crystal	symmetry	case	functional	result	expt.
Zr2Sn3S6Se4	P3m1	-	PET-OMat-S+D3(BJ) (machine-learned potential)	bulk modulus 39 GPa	-
Cd4SiGe3N8	P-4	-	PET-OMAD-S (machine-learned potential)	formation energy -0.2 eV per atom	-
Pd2W3	I4/mmm	-	AM05	computed band gap 0.0 eV	-
BiIn2YTe4	P2/m	-	r2SCAN meta-GGA	formation energy -0.7 eV per atom	-
diindium selenide	C2/m	(100)-plane biaxial strain: +2.4%, cell clamped out of plane	r2SCAN meta-GGA	computed band gap 0.0 eV	-
Au4Y4SiGe3	Cm	-	DFT (PBEsol)	volume 20 Å³ per atom	-
sulfur(VI) fluoride	Im-3m	under 6 GPa pressure	MACE-MPA-0+D3(BJ) (machine-learned potential)	volume 12 Å³ per atom	SF6 (C2/m) at ambient pressure: volume 12.64 Å³/atom (diffraction)
diiron nitride	P-31m	-	PET-OMat-S (machine-learned potential)	volume 9 Å³ per atom	volume 9.75 Å³/atom (diffraction)
C14H8Fe2N6O4S4	P-1	under 2 GPa pressure	r2SCAN+D3(BJ)	largest spin moment on one atom 1.964 μB	-
Al4Ga2InP7	Imm2	-	GW (G0W0@HSE06)	computed band gap 2.1 eV	-
alpha-Sr2VO4	I4/mmm	-	DFT-LDA	magnetic moment 0.1 μB per atom	-
Ga2Ba3Ge2	Immm	-	r2SCAN meta-GGA	density of states within about 0.2 eV of the Fermi level 0.335 states/eV per atom; shear modulus (Hill average) 24.03 GPa; Young's modulus (Hill average) 59.17 GPa; Poisson's ratio (Hill average) 0.231; longitudinal speed of sound in a polycrystal 3.602 km/s; transverse speed of sound in a polycrystal 2.130 km/s	-